Computed values

OFR2 predicts that TlInBr3 (R3) has a computed widest band gap in the vicinity of the Fermi level of 1.296 eV and a computed highest occupied to lowest unoccupied eigenvalue gap of 1.296 eV.

HSE predicts that CuNO3 (R-3c) has a computed widest band gap in the vicinity of the Fermi level of 1.460 eV and a computed highest occupied to lowest unoccupied eigenvalue gap of 1.460 eV.

HSE gives N substituting for O (next to 1 Sc and 2 Ta) in ScTaO4 (P21/c) (1 in 24) a computed widest band gap in the vicinity of the Fermi level of 2.528 eV, a computed highest occupied to lowest unoccupied eigenvalue gap of 2.528 eV, a total spin moment per cell of 1 μ_B and a highest spin moment of any atom of 0.545 μ_B.

DD-PBE0 gives O-site S (site 2 of 6) in MgScTaO5 (Amm2) (on 1 of 30 sublattice sites) a computed widest band gap in the vicinity of the Fermi level of 5.676 eV and a computed highest occupied to lowest unoccupied eigenvalue gap of 5.676 eV.

AM05 gives Ge-site Nb in chalcopyrite ZnGeP2 (on 1 of 8 sublattice sites) a computed widest band gap in the vicinity of the Fermi level of 0.429 eV and a computed highest occupied to lowest unoccupied eigenvalue gap of 0.000 eV. Experiment gives undoped ZnGeP2 (I-42d) a band gap of 2.0 eV (single crystal, absorption edge and electroreflectance).

r²SCAN predicts that Zn-site Cu in paraelectric α-K2ZnBr4 (x_Cu = 25%) has a computed widest band gap in the vicinity of the Fermi level of 3.496 eV and a computed highest occupied to lowest unoccupied eigenvalue gap of 0.450 eV.

HSE gives B substituting for Zn (site 2 of 2) in CdHg3Zn2S6 (P3m1) (1 in 6) a computed widest band gap in the vicinity of the Fermi level of 1.011 eV and a computed highest occupied to lowest unoccupied eigenvalue gap of 0.000 eV.

rMS-RPBEl gives Sc2InGaN4 (Pmmm) a computed widest band gap in the vicinity of the Fermi level of 0.465 eV and a computed highest occupied to lowest unoccupied eigenvalue gap of 0.465 eV.

TM gives Te-site Cl (site 5 of 6) in Cd3Zn5Te8 (Pmm2) (on 1 of 16 sublattice sites) a computed widest band gap in the vicinity of the Fermi level of 0.992 eV and a computed highest occupied to lowest unoccupied eigenvalue gap of 0.000 eV.

HSE gives MgMn2P2O8F2 (P1) a computed widest band gap in the vicinity of the Fermi level of 3.361 eV, a computed highest occupied to lowest unoccupied eigenvalue gap of 3.361 eV and a highest spin moment of any atom of 3.467 μ_B.

HSE gives Na2InRhO4 (P2/m) a computed widest band gap in the vicinity of the Fermi level of 3.047 eV and a computed highest occupied to lowest unoccupied eigenvalue gap of 3.047 eV.

HISS predicts that Ba2TlNbO6 (I4/m) has a computed widest band gap in the vicinity of the Fermi level of 4.632 eV and a computed highest occupied to lowest unoccupied eigenvalue gap of 4.632 eV.

HISS predicts that a neutral S vacancy (site 2 of 3) in Zn2SSe (Cm) (36-atom cell) has a computed widest band gap in the vicinity of the Fermi level of 2.624 eV and a computed highest occupied to lowest unoccupied eigenvalue gap of 2.624 eV.

HSE12 gives a neutral Al-site vacancy (site 2 of 2) in Ga3Al4As7 (Imm2) (28-atom host supercell) (remark: doubtful: a hybrid seldom loses a moment, so this one has probably kept a false state from its start) a computed widest band gap in the vicinity of the Fermi level of 1.392 eV, a computed highest occupied to lowest unoccupied eigenvalue gap of 0.000 eV, a total spin moment per cell of 0.000 μ_B and a highest spin moment of any atom of 0.039 μ_B.

WC gives Br-site I (next to 1 Bi) in Cs3Bi2Br9 perovskite (on 1 of 18 sublattice sites) (remark: doubtful: the cells may differ in a second way, such as a distortion that only some of them made, so their differences needn't come from the stated change) a computed widest band gap in the vicinity of the Fermi level of 2.415 eV and a computed highest occupied to lowest unoccupied eigenvalue gap of 2.415 eV. Measurements on undoped Cs3Bi2Br9 (P-3m1) find an optical gap of 2.84 eV (spectroscopic ellipsometry).

r2SCAN+D3(BJ)-ATM gives a neutral Sc vacancy in BaScAsO5 (C2/c) (32-atom cell) (remark: doubtful) a computed widest band gap in the vicinity of the Fermi level of 2.067 eV.

MS2 gives Se-site I (next to 2 Ac, 3 Rb and 1 Y) in Rb2AcYSe4 (P2/m) (on 1 of 16 sublattice sites) a computed widest band gap in the vicinity of the Fermi level of 2.449 eV and a computed highest occupied to lowest unoccupied eigenvalue gap of 0.000 eV.

HISS predicts that CdHgSSe (Pmn2_1) has a computed widest band gap in the vicinity of the Fermi level of 1.283 eV and a computed highest occupied to lowest unoccupied eigenvalue gap of 1.283 eV.

HSE predicts that As substituting for N in pyrite-type GeN2 (Pa-3) (6.25% As) has a computed widest band gap in the vicinity of the Fermi level of 2.554 eV and a computed highest occupied to lowest unoccupied eigenvalue gap of 2.554 eV.

HSE predicts that a free-standing 2D crystal of HfZr2S6 has a computed widest band gap in the vicinity of the Fermi level of 2.095 eV and a computed highest occupied to lowest unoccupied eigenvalue gap of 2.095 eV.

r2SCAN+rVV10 predicts that thoreaulite (Ta2SnO6) has a computed widest band gap in the vicinity of the Fermi level of 2.394 eV and a computed highest occupied to lowest unoccupied eigenvalue gap of 2.394 eV.

HSE predicts that Cu-site Ag in YScCu2O4 (P-3m1) (on 1 of 8 sublattice sites) has a computed widest band gap in the vicinity of the Fermi level of 3.657 eV and a computed highest occupied to lowest unoccupied eigenvalue gap of 3.657 eV.

rVV10 predicts that ScIn2GaN4 (R3m) has a computed widest band gap in the vicinity of the Fermi level of 0.829 eV and a computed highest occupied to lowest unoccupied eigenvalue gap of 0.829 eV.

rVV10 predicts that a neutral S-site vacancy (site 2 of 5) in Ga8Se3S5 (P1) (32-atom host supercell) has a computed widest band gap in the vicinity of the Fermi level of 0.270 eV and a computed highest occupied to lowest unoccupied eigenvalue gap of 0.270 eV.